Simulation summary

crystal & space group & case & method & remark & result & measured \\
\hline
Al₂CO & P-4m2 & - & DFT (LDA) & - & calculated E_gap 1.0 eV & - \\
Mg₂InAl₃O₈ & R-3m & - & DFT-r2SCAN & without LO-TO splitting & highest-frequency Γ mode without LO–TO splitting 713 cm-1 & - \\
Sr₂AuO₂I & R-3m & - & MACE-MPA-0 (machine-learned potential) & - & bulk modulus B 40 GPa & - \\
TiGeSi & Cmmm & - & DFT-HSE06 & - & V/N 15 Å^3/atom & - \\
K₂MgSnS₄ & I-42m & - & DFT-PBEsol & - & formation energy from the elements -1.1 eV atom⁻¹ & - \\
CdPbS2 & R3m & on the lattice of CdHgS2 & DFT-PBEsol & without LO-TO splitting & highest-frequency Γ mode without LO–TO splitting 339 cm-1 & - \\
Mg₃Sc₄Rh & P4/mmm & - & SevenNet-0 (machine-learned potential) & doubtful: it relaxed to a cell whose proportions differ from the given one's by over 8% & min. optical phonon freq. at Γ (imag. as negative) 50.51 cm-1 & - \\
CsCdCl₃ & P6₃/mmc & - & DFT-PBEsol & - & min. optical phonon freq. at Γ (imag. as negative) 18.06 cm-1; relative permittivity ε_r (electronic contribution, averaged over directions) 3.100; zero-frequency electronic refractive index (directional average) 1.761; refractive index difference n_e − n_o 0.060 & - \\
La₂Si₂O₇ & C2/m & - & DFT-PBEsol & - & calculated smallest direct gap 4.638 eV & - \\
C14 Be₂W & P6₃/mmc & - & DFT-r2SCAN & - & ρ_ab (phonon-limited, 300 K) 42.16 uOhm cm; phonon resistivity ρ_ph parallel to c at T = 300 K 25.66 uOhm cm; total EPC strength λ 0.605; mean free path of electrons at 300 K 6.158 nm & electron–phonon coupling constant 0.44 (polycrystal, by McMillan's formula, McMillan formula with Tc = 1.05 K) \\
RbAlPH & P6₃mc & ε_biax = +3% in the (0001) plane, all other strains zero & DFT-HSE06 & without LO-TO splitting & highest-frequency Γ mode without LO–TO splitting 1674 cm-1 & - \\
GaAlS₃ & R32 & - & DFT-PBEsol & - & directionally averaged hole effective mass (harmonic mean) 0.593 mₑ; arithmetic mean of the Voigt and Reuss shear moduli 44.09 GPa; Young's modulus E in the Hill approximation 115.2 GPa; elastic constant C11 169.7 GPa; elastic constant C12 77.24 GPa & - \\
Mg2AlSn & I4/mmm & - & DFT-HSE06 & - & calculated E_gap 0.0 eV & - \\
InGaN2 & R3m & - & DFT-r2SCAN & without LO-TO splitting & highest-frequency Γ mode without LO–TO splitting 702 cm-1 & - \\
K₂BaPtO₄ & I-4m2 & - & DFT-HSE06 & - & min. optical phonon freq. at Γ (imag. as negative) 60.18 cm-1 & - \\
CsRbLi4Br6 & C2/m & - & DFT-HSE06 & - & calculated smallest direct gap 5.431 eV; directionally averaged hole effective mass (harmonic mean) 0.941 mₑ & - \\
ZrAl2Si & I4/mmm & - & HISS+SOC & without LO-TO splitting & highest-frequency Γ mode without LO–TO splitting 349 cm-1 & - \\
SrY₂F₈ & C2/m & under uniaxial strain of -0.5% in the [001] direction & DFT-PBEsol & - & min. optical phonon freq. at Γ (imag. as negative) -26.53 cm-1; relative permittivity ε_r (electronic contribution, averaged over directions) 2.572; zero-frequency electronic refractive index (directional average) 1.604 & - \\
SrHg3Ga & I4mm & +1.5% uniaxial strain along [100] & SG4 & - & V/N 25 Å^3/atom & - \\
KGaSi & P-6m2 & - & r2SCAN+D4 & - & calculated smallest direct gap 0.720 eV & - \\
ZnSc4Zr & P4/mmm & - & DFT-HSE06 & - & DOS within ~0.2 eV of E_F 0.749 states/eV per atom & - \\
PdAuIn2 & Fm-3m & - & DFT-PBEsol & - & DOS within ~0.2 eV of E_F 0.252 states/eV per atom; average v_F 10.99 10⁵ m/s & - \\
KCdSbCl₆ & P312 & -2% (0001) biaxial strain & DFT-HSE06 & - & calculated E_gap 4.4 eV & - \\
SrScPt₂Ga₄ & Amm2 & - & TPSS & - & DOS within ~0.2 eV of E_F 0.509 states/eV per atom & - \\
Bi₂Ti₄O₁₁ & C2/m & ε_biax = +2% in the (001) plane, all other strains zero & DFT-r2SCAN & - & strain energy E_s 10.95 meV per atom; average in-plane stress (σ_xx + σ_yy)/2 (tensile > 0) 6.826 GPa & - \\
MnReRh4Al6 & I4/mmm & - & vdW-DF-cx & doubtful: it includes the strain energy of another functional's geometry & formation energy from the elements -0.7 eV atom⁻¹ & - \\
MgCN₂ & R-3m & under uniaxial strain of -1.6% in the [11-20] direction & DFT-HSE06 & - & lattice constant c 14.13 Å; mass density 2.478 g/cm^3; mean distance to the closest neighbouring atom 1.462 Å; minimum first-shell coordination distance d_min of N 1.221 Å; longest N–X distance (X = first-shell neighbor) 1.221 Å; strain averaged over the two transverse directions 0.318 % & unstrained MgCN2 (R-3m): a = 3.273, c = 14.128 Å (powder X-ray diffraction) \\
MgCd₂Zn₃Se₆ & Pmm2 & - & rev-vdW-DF2 & doubtful: it includes the strain energy of another functional's geometry & formation energy from the elements -0.7 eV atom⁻¹ & - \\
ZnGa₃Si₄ & Imm2 & keeping the ZnGa₃Al₄ lattice & DFT-r2SCAN & - & DOS within ~0.2 eV of E_F 0.363 states/eV per atom & - \\
IrAgSn₄ & P4/mmm & - & PET-OMat-S (machine-learned potential) & without LO-TO splitting & highest-frequency Γ mode without LO–TO splitting 144 cm-1 & - \\
W₂Mn₃CoGa₂ & I4mm & - & DFT-r2SCAN & - & DOS within ~0.4 eV of E_F 0.464 states/eV per atom; arithmetic mean of the Voigt and Reuss shear moduli 125.9 GPa; Young's modulus E in the Hill approximation 322.4 GPa; highest zone-center phonon frequency of the computed cell 324.9 cm-1; Poisson's ratio from the Hill-averaged bulk and shear moduli 0.281; speed of sound (longitudinal, polycrystalline) 5.848 km/s & - \\
Al4Si4As3P & Cm & - & r2SCAN+D3(BJ) & - & V/N 21 Å^3/atom & - \\